First-principles data

Ga<sub>4</sub>TeSe<sub>3</sub> [P3m1], Si<sub>Ga</sub> defect (site 4 of 4), with 25% silicon; r²SCAN0 (remark: doubtful: the step to a band edge, which was taken from another method's bands, may not hold here); calculated gap between filled and empty levels: 0.000 eV
HfZrSi2O8 [I-4m2]; GW (G₀W₀@PBE); calculated band gap: 6.75 eV
MgZn, (100) film, about 8 Å thick ({11-20} on the underlying hexagonal axes), with Cd for the outermost Mg; AM05; density of states within about 0.2 eV of the Fermi level: 0.358 states/eV per atom
TiNbO<sub>4</sub> [P2<sub>1</sub>/c], (0 0 1) face, 5.1 Å thick film; MACE-MPA-0 (machine-learned potential); surface energy: 0.72 J/m²
Cd<sub>2</sub>HgSeTe<sub>2</sub> [P3m1]; DFT (LDA); lowest optical phonon at the zone centre (negative if imaginary): 22.21 cm⁻¹
ZrTaIr2Si2 [Pmn21], (100) surface, 5.8 Å film; DFT (LDA) (remark: doubtful: it includes the strain energy of another functional's geometry); surface energy: 3.23 J/m²
Mo<sub>4</sub>S<sub>2</sub>Se<sub>5</sub>Te [P3m1], N<sub>S</sub> defect (site 1 of 2), 1 in every 6 substituted; r²SCAN+D3(BJ); lattice constant a: 3.286 Å; lattice constant c: 25.89 Å; mean distance from the doped site to its 3 nearest neighbours: 2.010 Å; change in volume per atom: -0.942 %
K2PbPCl [#65]; DFT-PBE; lattice constant a: 6.522 Å; lattice constant b: 10.14 Å; mean distance from Cl to its 6 nearest neighbours: 3.168 Å
MgIn<sub>3</sub> [I4/mmm], (1 0 0) face, 6.9 Å thick film; DFT-PBE; density of states within about 0.2 eV of the Fermi level: 0.571 states/eV per atom
white tin (tin), (0 0 1) face, 12.1 Å thick film; DFT-PBE; density of states within about 0.2 eV of the Fermi level: 0.540 states/eV per atom
rock-salt hafnium carbide; DFT (LDA); formation energy: -1.04 eV per atom [experimental value: formation enthalpy = -55 kcal/mol (cubic face-centered)]
lead(II) sulfide, thin (001)-oriented layer, approx. thickness 12 Å, Sn instead of the outermost Pb; rVV10; electron affinity: 3.69 eV
WMoSe<sub>4</sub> [Pm], free-standing 2D crystal, 1L; r²SCAN+rVV10; calculated smallest direct gap: 1.647 eV [experimental value: bulk WMoSe4 (alloy, P63/mmc): smallest direct gap = 1.6 eV (80 K, reflectance)]
NaCl-type tin arsenide; DFT-PBE; lattice constant a: 5.808 Å [experimental value: a = 5.68 Å (rock-salt)]
Al<sub>2</sub>PAs [P3m1], (11-20) face, 4.0 Å thick film; DFT-PBE; ionization potential: 5.81 eV
Hf<sub>3</sub>TiS<sub>8</sub> [P-3m1], free-standing 2D crystal, 2 ML; DFT-PBE; electron affinity: 5.66 eV
cadmium metasilicate [R32], Li<sub>Cd</sub> defect, 1 in every 8 substituted; DFT-PBE; substitution energy: -1.61 eV
HfZrCN [R3m], Na<sub>Hf</sub> defect, 1 in every 7 substituted; r²SCAN+SOC; density of states within about 0.4 eV of the Fermi level: 0.182 states/eV per atom
SrCuO<sub>2</sub> [Cmcm], (0 0 1) face, 4.0 Å thick film; DFT-PBE; calculated smallest direct gap: 0.551 eV [experimental value: bulk SrCuO2 (Cmcm): band gap = 1.42 eV (single crystal, 300 K, polarized absorption)]
β-NaFeO2-type magnesium silicon nitride, (1 0 0) face, 5.3 Å thick film; MACE-MPA-0 (machine-learned potential); surface energy: 1.87 J/m²
Pb<sub>2</sub>SeTe [R-3m], (11-20) face, 6.6 Å thick film; DFT-PBE; work function: 4.35 eV
zinc telluride, (1 1 0) face, 15.0 Å thick film; DFT-PBE; calculated band gap: 1.73 eV [experimental value: bulk ZnTe (F-43m): band gap = 2.3 eV (300 K)]
theta-aluminum oxide, (0 0 1) face, 10.9 Å thick film; rigid-ion Morse (force field); surface energy: 2.45 J/m² [experimental value: Al2O3 (phase not stated): mean surface energy = 0.905 J/m² (face)]
Fe3Co2Ni [Cmmm], (100) surface, 5.7 Å film; DFT-PBE; density of states within about 0.2 eV of the Fermi level: 0.969 states/eV per atom; spin polarisation near the Fermi level: -64.45 %; largest spin moment on one atom: 3.009 μB
PtPd<sub>4</sub> [R-3m]; DFT-PBEsol; lattice constant a: 2.743 Å; lattice constant c: 33.68 Å
Sn<sub>2</sub>S<sub>3</sub>Se [P3m1], Sn<sub>i</sub> (q = 0) defect, 24-atom cell, μ<sub>i</sub> = μ<sub>i</sub>(pure element); PET-OMat-S+D3(BJ) (machine-learned potential); formation energy: 0.28 eV
hcp yttrium [P6<sub>3</sub>/mmc]; DFT-r2SCAN; density of states within about 0.2 eV of the Fermi level: 1.873 states/eV per atom; mean Fermi velocity: 2.808 10⁵ m/s
Hf<sub>2</sub>TiC<sub>3</sub> [I4/mmm], B<sub>C</sub> defect (next to 5 Hf and 1 Ti), 1 in every 15 substituted; DFT-r2SCAN; density of states within about 0.4 eV of the Fermi level: 0.164 states/eV per atom
Zn<sub>2</sub>CdF<sub>2</sub>Br<sub>4</sub> [I4/mmm]; DFT-PBEsol (remark: doubtful: the cell and its end members may not have kept one structure); energy of mixing from Cd3F2Br4 and Zn3F2Br4 in the I4/mmm structure: -10.71 meV/atom
CuAu-ordered InAlAs<sub>2</sub> [P-4m2], V<sub>As</sub> (q = 0) defect, supercell size: 32 atoms; DFT-PBEsol; mean outward shift of the defect site's first shell of neighbours: -0.213 Å; largest shift of a host atom: 0.562 Å
Zr2N [P42/mnm], (001) surface, 4.9 Å film; rev-vdW-DF2; surface energy: 2.35 J/m²
CaMoO4 [I41/a]; PET-OMat-S+D3(BJ) (machine-learned potential); elastic constant C44: 33.18 GPa; Poisson's ratio (Hill average): 0.308; longitudinal speed of sound in a polycrystal: 5.465 km/s; transverse speed of sound in a polycrystal: 2.877 km/s; elastic Debye temperature: 407.0 K [experimental value: C44 = 36.9 GPa (tetragonal 4/m, single crystal), Poisson's ratio = 0.29, longitudinal speed of sound = 5.601 km/s (tetragonal, single crystal, 298 K, Hill average of single-crystal constants, adiabatic, ultrasonic pulse), transverse speed of sound = 3.066 km/s (tetragonal, single crystal, 298 K, Hill average of single-crystal constants, adiabatic, ultrasonic pulse), Debye temperature = 432.8 K (298 K, from elastic constants, Hill average from single-crystal elastic constants, ultrasonic pulse)]